First-principles data

α-sodium molybdate, +1.5% biaxial strain parallel to (111) by PBE0@PBE -> calculated E$_g$^dir 6.906 eV; vs measured: unstrained Na2MoO4 (Fd-3m): optical gap 4.57 eV (absorption edge from [F(R)hv]^2 plot, UV-Vis diffuse reflectance)
tetragonal hafnium dioxide, (001) in-plane biaxial strain of +2%, no out-of-plane cell relaxation by GW (G₀W₀@PBE) -> calculated E$_g$^dir 5.930 eV; vs measured: unstrained HfO2 (monoclinic, P21/c): smallest direct gap 5.61 eV (powder, 300 K, diffuse reflectance)
ZrSi$_2$O$_6$ (C222), under uniaxial strain of -3% in the [010] direction, other dimensions fixed by HSE06@PBE -> calculated E$_g$^dir 7.019 eV
InGa$_5$Sc$_2$N$_8$ (indium gallium scandium nitride) (P$\bar{4}$2m), at the lattice parameters of InGa$_5$Al$_2$N$_8$ by DFT-PBEsol -> calculated E$_g$^dir 2.468 eV
Sc$_4$GeO$_8$ (C2/m) by DFT (LDA) -> calculated E$_g$^dir 3.442 eV
orthorhombic silicon diselenide, +0.5% biaxial strain parallel to (100) by rev-vdW-DF2 -> calculated E$_g$^dir 1.683 eV
Pb$_4$ZnSSe$_4$ (I4mm) by DFT (LDA) (remark: doubtful: the gap is so narrow that the bands may be crossed or inverted) -> calculated E$_g$^dir 0.483 eV
2H-silicon carbide (P6$_3$mc), +2.25% [1$\bar{1}$00]/[0001] shear strain by GW (G₀W₀@PBE) -> calculated E$_g$^dir 4.987 eV; vs measured: unstrained SiC (cubic, F-43m): smallest direct gap 6.0 eV (300 K)
antifluorite Rb2Se (Fm-3m), +2.4% biaxial strain in the (110) plane, other dimensions held by PBE0@PBE -> calculated E$_g$^dir 3.439 eV
MgZnO2 (R-3m), -2% uniaxial strain along [0001] by GW (G₀W₀@PBE) -> calculated E$_g$^dir 5.038 eV; vs measured: MgZnO2 (alloy, P63mc): band gap 4.5 eV (film)
In2AlN3 (Immm), on the lattice of Sc2AlN3 by DFT-HSE06 -> calculated E$_g$^dir 2.965 eV
normal spinel magnesium indium sulfide by DFT-PBE -> calculated E$_g$^dir 1.840 eV
β-quartz silicon dioxide, -2.4% biaxial strain parallel to (10$\bar{1}$0) by DFT-PBEsol -> calculated E$_g$^dir 5.750 eV; vs measured: unstrained SiO2 (P42/mnm): optical gap 8.75 eV (single crystal, 290 K, optical absorption threshold)
CaCd$_2$P$_2$ (calcium cadmium phosphide) (P$\bar{3}$m1), at the lattice parameters of CaCd$_2$As$_2$ by HSE06@PBE -> calculated E$_g$^dir 1.095 eV; vs measured: unstrained CaCd2P2 (P-3m1): band gap 1.58 eV (powder, photoluminescence)
CdZn5S3Se3 (P3m1), +2.25% shear strain between [1-100] and [11-20] by HSE06@PBE -> calculated E$_g$^dir 2.043 eV
cubic aluminum antimonide by DFT-HSE06 -> calculated E$_g$^dir 2.285 eV; vs measured: smallest direct gap 2.2 eV (Gamma-point gap)